Computed values

The (010) surface of HfTa2Nb2C5 in C2/m (9.0 Å film) was studied in DFT (PBEsol), where its theoretical band gap equals 0.00 eV. Within DFT (PBEsol), the (100) surface of CaAu2GaAl in I-4m2 (6.2 Å film) is found to have a theoretical band gap of 0.00 eV. Within r2SCAN+rVV10, a (0 1 0)-oriented surface of PtGeTe in Pca2₁ (film thickness 12.6 Å) (remark: doubtful: the gap is so narrow that the bands may be crossed or inverted) is found to have a theoretical band gap of 0.08 eV. HfS₂ (hafnium disulfide) in Cmc2₁ was studied in DFT (PBEsol), where its theoretical band gap equals 1.02 eV. Experimentally, HfS2 (1T, CdI2-type, P-3m1) has a band gap of 1.99 eV (300 K, optical absorption). Within r2SCAN+SOC, a (1 0 0)-oriented surface of Mg₆RhAg in I4/mmm (film thickness 4.6 Å) is found to have a theoretical band gap of 0.00 eV. The (110) surface of HfZr2Cu in P4/mmm (8.9 Å film) was studied in HISS, where its theoretical band gap equals 0.00 eV. Within optB88-vdW, ZrZnGa₂ in P4/mmm is found to have a theoretical band gap of 0.00 eV. The (11-20) surface of CsReCl6 in R-3 (9.3 Å film) was studied in HSE12s, where its theoretical band gap equals 1.31 eV. A two-dimensional (2D) nanosheet of BiSb₂GaSe₆ in Cm (1-layer-thick film) was studied in rVV10, where its theoretical band gap equals 0.51 eV. Within DFT-LDA, CoNiCuAl₃ in P4mm is found to have a theoretical band gap of 0.00 eV. Within HSE06 hybrid DFT, BeHg₂ZnSeTe₃ in Pm is found to have a theoretical band gap of 1.03 eV. Within HSE12s, Y₃RhPd₂In₂Sn in Amm2 is found to have a theoretical band gap of 0.00 eV. A (001)-oriented slab of AgNiO₂ (silver nickelate) (roughly 7 angstroms thick, using the ordered phase's crystallographic axes, outermost silver atoms replaced by copper) was studied in HSEsol, where its theoretical band gap equals 0.00 eV. A (1 0 0)-oriented surface of MoNi₈ in I4/mmm (film thickness 14.9 Å) was studied in HISS, where its theoretical band gap equals 0.00 eV. A (112̄0)-oriented surface of LaAgSeTe in R3̄m (film thickness 11.8 Å) was studied in HSE06 hybrid DFT, where its theoretical band gap equals 2.29 eV. Within DFT-LDA, a (0 0 1)-oriented surface of RuGa₂ in Fddd (film thickness 13.0 Å) is found to have a theoretical band gap of 0.00 eV. Measurements on bulk RuGa2 (Fddd) find a band gap of 0.36 eV (polycrystal, 95% dense, Arrhenius fit of resistivity above 500 K).